DFT results

Within PET-MAD-S 1.6 (machine-learned potential), KSr2AsCl2 (space group P-6m2, no. 187) is found to have an elastic stiffness constant C44 of 11.47 GPa, a Poisson's ratio (Voigt–Reuss–Hill average) of 0.302, a longitudinal sound velocity vl (polycrystalline) of 3.682 km/s, an isotropic aggregate VS of 1.961 km/s and a θD^el of 206.1 K.
Y3AlO6 (space group R3) was studied in SevenNet-0 (machine-learned potential), where its elastic stiffness constant C44 equals 68.27 GPa, its Poisson's ratio (Voigt–Reuss–Hill average) equals 0.300, its longitudinal sound velocity vl (polycrystalline) equals 6.772 km/s, its isotropic aggregate VS equals 3.617 km/s and its θD^el equals 510.9 K.
Within Stillinger-Weber (force field), Cd4Zn4S3Te5 (space group P3m1, no. 156) is found to have an elastic stiffness constant C44 of 23.19 GPa, a Poisson's ratio (Voigt–Reuss–Hill average) of 0.320, a longitudinal sound velocity vl (polycrystalline) of 4.101 km/s, an isotropic aggregate VS of 2.110 km/s and a θD^el of 233.7 K.
Within MACE-MPA-0 (machine-learned potential), Ba3ZnP2Se (space group P4/mmm, no. 123) is found to have an elastic stiffness constant C44 of 12.45 GPa.
Within PET-MAD-S 1.6 (machine-learned potential), W2MoGe3Si3 (space group I4mm, no. 107) is found to have an elastic stiffness constant C44 of 162.2 GPa, a Poisson's ratio (Voigt–Reuss–Hill average) of 0.166, a longitudinal sound velocity vl (polycrystalline) of 6.278 km/s, an isotropic aggregate VS of 3.974 km/s and a θD^el of 537.9 K.
In experiments on In (I4/mmm), the Poisson's ratio is 0.45 (cast). Within PBE, In (space group Fm-3m) is found to have an elastic stiffness constant C44 of 8.21 GPa and a Poisson's ratio (Voigt–Reuss–Hill average) of 0.458.
Mn3PtCo2Sb3 (space group P3m1) was studied in PET-OMat-S (machine-learned potential), where its elastic stiffness constant C44 equals 44.88 GPa.
As measured, Pt (Fm-3m) has a C44 of 76.5 GPa (fcc), a Poisson's ratio of 0.39 (298 K), a longitudinal speed of sound of 3.96 km/s (298 K), a transverse speed of sound of 1730 m/s (293 K) and a Debye temperature of 240 K (low-temperature value). platinum (Pt) was studied in PBEsol, where its elastic stiffness constant C44 equals 78.36 GPa, its Poisson's ratio (Voigt–Reuss–Hill average) equals 0.393, its longitudinal sound velocity vl (polycrystalline) equals 4.197 km/s, its isotropic aggregate VS equals 1.764 km/s and its θD^el equals 240.8 K.
Within MACE-MPA-0 (machine-learned potential), WCo3PtPd3 (space group P-4m2, no. 115) is found to have an elastic stiffness constant C44 of 98.14 GPa, a Poisson's ratio (Voigt–Reuss–Hill average) of 0.320, a longitudinal sound velocity vl (polycrystalline) of 4.882 km/s, an isotropic aggregate VS of 2.511 km/s and a θD^el of 349.6 K.
Within GFN1-xTB (tight binding), Al2PAs (space group R3m) is found to have an elastic stiffness constant C44 of 29.42 GPa, a Poisson's ratio (Voigt–Reuss–Hill average) of 0.290, a HV (empirical estimate) of 5.072 GPa, a longitudinal sound velocity vl (polycrystalline) of 6.057 km/s, an isotropic aggregate VS of 3.295 km/s and a θD^el of 393.8 K.
Zr2AgC (space group P63/mmc, no. 194) was studied in PET-OMat-S (machine-learned potential), where its elastic stiffness constant C44 equals 30.80 GPa, its Poisson's ratio (Voigt–Reuss–Hill average) equals 0.321, its longitudinal sound velocity vl (polycrystalline) equals 4.854 km/s, its isotropic aggregate VS equals 2.494 km/s and its θD^el equals 320.7 K.
Within WC, ScYN2 (space group P4/mmm, no. 123) is found to have an elastic stiffness constant C44 of 143.0 GPa.
In experiments on Cu (Fm-3m), the C44 is 75.1 GPa (fcc, single crystal, 298 K), the Poisson's ratio is 0.33 (polycrystal, cast), the longitudinal speed of sound is 4.7 km/s (polycrystal, 293 K), the transverse speed of sound is 2.26 km/s (polycrystal, 293 K) and the Debye temperature is 343 K (compiled low-temperature limit). Cu (space group Fm-3m) was studied in PBE, where its elastic stiffness constant C44 equals 79.69 GPa, its Poisson's ratio (Voigt–Reuss–Hill average) equals 0.338, its longitudinal sound velocity vl (polycrystalline) equals 4.884 km/s, its isotropic aggregate VS equals 2.414 km/s and its θD^el equals 353.0 K.
Within SevenNet-l3i5 (machine-learned potential), Ba2ScBiO6 (space group P4/mmm, no. 123) is found to have an elastic stiffness constant C44 of 63.79 GPa.
LaYAl2O6 (space group P-3m1, no. 164) was studied in MACE-MPA-0 (machine-learned potential), where its elastic stiffness constant C44 equals 114.7 GPa.
Within PET-OMat-S (machine-learned potential), PbCdSTe (space group R3m) is found to have an elastic stiffness constant C44 of 14.61 GPa.
GaAlAsSb (space group R3m, no. 160) was studied in PBE, where its elastic stiffness constant C44 equals 29.55 GPa.
Within PET-OMat-S (machine-learned potential), Zr5CN4 (space group I4/m, no. 87) is found to have an elastic stiffness constant C44 of 120.2 GPa, a Poisson's ratio (Voigt–Reuss–Hill average) of 0.248, a longitudinal sound velocity vl (polycrystalline) of 7.734 km/s, an isotropic aggregate VS of 4.478 km/s and a θD^el of 640.6 K.
Within SevenNet-l3i5 (machine-learned potential), HfZr2Nb2N5 (space group I4mm) is found to have an elastic stiffness constant C44 of 73.71 GPa, a Poisson's ratio (Voigt–Reuss–Hill average) of 0.331, a longitudinal sound velocity vl (polycrystalline) of 6.767 km/s, an isotropic aggregate VS of 3.400 km/s and a θD^el of 500.6 K.
Co2AlGa (space group Fm-3m, no. 225) was studied in PBEsol, where its elastic stiffness constant C44 equals 141.2 GPa, its Poisson's ratio (Voigt–Reuss–Hill average) equals 0.290, its longitudinal sound velocity vl (polycrystalline) equals 6.457 km/s, its isotropic aggregate VS equals 3.509 km/s and its θD^el equals 518.9 K.
Within PET-OMAD-S (machine-learned potential), Sc4YN5 (space group R-3m) is found to have an elastic stiffness constant C44 of 155.8 GPa, a Poisson's ratio (Voigt–Reuss–Hill average) of 0.184, a longitudinal sound velocity vl (polycrystalline) of 9.167 km/s, an isotropic aggregate VS of 5.704 km/s and a θD^el of 823.2 K.
SrCaSn2O6 (space group P4/mmm, no. 123) was studied in SevenNet-0 (machine-learned potential), where its elastic stiffness constant C44 equals 66.60 GPa, its Poisson's ratio (Voigt–Reuss–Hill average) equals 0.268, its longitudinal sound velocity vl (polycrystalline) equals 6.649 km/s, its isotropic aggregate VS equals 3.745 km/s and its θD^el equals 518.8 K.
YSc3AlN5 (space group R3m, no. 160) was studied in MACE-MPA-0+D3(BJ) (machine-learned potential), where its elastic stiffness constant C44 equals 145.3 GPa.
Co2FeMg (space group P4/mmm, no. 123) was studied in EAM (force field) (remark: doubtful: it relaxed to a cell whose proportions differ from the given one's by over 8%), where its elastic stiffness constant C44 equals 67.05 GPa, its Poisson's ratio (Voigt–Reuss–Hill average) equals 0.355, its longitudinal sound velocity vl (polycrystalline) equals 5.226 km/s, its isotropic aggregate VS equals 2.480 km/s and its θD^el equals 345.0 K.
Within MACE-MPA-0 (machine-learned potential), FeLa2BiO6 (space group R-3, no. 148) is found to have an elastic stiffness constant C44 of 23.82 GPa, a Poisson's ratio (Voigt–Reuss–Hill average) of 0.339, a longitudinal sound velocity vl (polycrystalline) of 4.406 km/s, an isotropic aggregate VS of 2.177 km/s and a θD^el of 296.0 K.
Within PET-MAD-S 1.6 (machine-learned potential), Sn7Ge2Si7 (space group P3m1, no. 156) is found to have an elastic stiffness constant C44 of 23.26 GPa, a Poisson's ratio (Voigt–Reuss–Hill average) of 0.289, a HV (empirical estimate) of 4.295 GPa, a longitudinal sound velocity vl (polycrystalline) of 4.576 km/s, an isotropic aggregate VS of 2.494 km/s and a θD^el of 277.4 K.
diantimony tritelluride (Sb2Te3) (space group R-3m, no. 166) was studied in SevenNet-0+D3(BJ) (machine-learned potential), where its elastic stiffness constant C44 equals 14.14 GPa.
ScGaAl2O6 (space group R3) was studied in SevenNet-0 (machine-learned potential), where its elastic stiffness constant C44 equals 92.76 GPa.
Within Stillinger-Weber (force field), HgZnSe2 (space group P3m1, no. 156) is found to have an elastic stiffness constant C44 of 17.42 GPa, a Poisson's ratio (Voigt–Reuss–Hill average) of 0.331, a longitudinal sound velocity vl (polycrystalline) of 3.573 km/s, an isotropic aggregate VS of 1.797 km/s and a θD^el of 204.5 K.
Within PET-OMat-S (machine-learned potential), Li5AlN2Te (space group P4/mmm) is found to have an elastic stiffness constant C44 of 16.21 GPa.
Within PET-OMat-S (machine-learned potential), Fe3PtNi (space group P4mm, no. 99) is found to have an elastic stiffness constant C44 of 95.45 GPa.
MgCdNi4O8 (space group I-4m2, no. 119) was studied in PET-OMat-S (machine-learned potential), where its elastic stiffness constant C44 equals 74.02 GPa, its Poisson's ratio (Voigt–Reuss–Hill average) equals 0.329, its longitudinal sound velocity vl (polycrystalline) equals 6.006 km/s, its isotropic aggregate VS equals 3.034 km/s and its θD^el equals 456.7 K.